[r2SCANh] Mg3Li2Si2 (P42mc): calculated VBM–CBM gap = 0.53 eV
[HSE06] Nb3KO8 (P21/c): calculated VBM–CBM gap = 4.47 eV; vs measured: Nb3KO8 (Cmcm): optical gap 3.7 eV (at an unstated temperature, on a powder)
[r2SCAN] IrZr (Cmcm), (010) face: γ_surf = 1.80 J m⁻²
[r2SCAN] Nb2RaO6 (C2221): shear elastic modulus = 59 GPa, Young's modulus = 148 GPa
[Meep, on r2SCAN with the gap of HSE06] Cr2BaO4 (Pmmn): extinction ratio of the wire-grid polariser at a wavelength of 365 nm = 0.0 dB, WGP transmission T (λ = 365 nm) = 96 %
[r2SCAN] zavaritskite (BiOF) (P4/nmm): mass per unit volume = 9.31 g/cm³, E_compound − E_competing phases = -23 meV/atom, cohesive energy = 3.94 eV per atom; vs measured: density 9.21 g/cm³ (zavaritskite, calculated from X-ray cell)
[r2SCAN] MoNb2B2 (P4/mbm): B0 = 274 GPa
[r2SCAN] Mn5Si3-type Zr5Si3 (P63/mcm): mass per unit volume = 5.82 g/cm³, E_compound − E_competing phases = 22 meV/atom, cohesive energy = 6.17 eV per atom, density of states at the Fermi energy = 0.37 per eV per atom; vs measured: density 5.99 g/cm³